compound & space group & system & theory & remark & electron affinity χ [eV] & measured \\
\hline
(1 1 0)-oriented tetragonal KIn$_2$ClBr$_2$ surface & I4/mmm & 6.4 Å slab & r2SCAN & - & 1.91 & - \\
monoclinic bismuth selenoiodide & P2$_1$/m & two-dimensional structure, 3-layer slab & HSE06+D3 & - & 4.51 & BiSeI (Pnma): electron affinity = 4.1 eV (film, UPS ionisation energy minus the measured optical gap) \\
(1 0 0)-oriented orthorhombic LiFeO$_3$ surface & Pnna & 9.5 Å slab & r2SCAN & not the ground state & 6.84 & - \\
(1 0 0)-oriented tetragonal ScGeTaO$_6$ surface & P4$_2$nm & 9.3 Å slab & HSE06 & - & 4.55 & - \\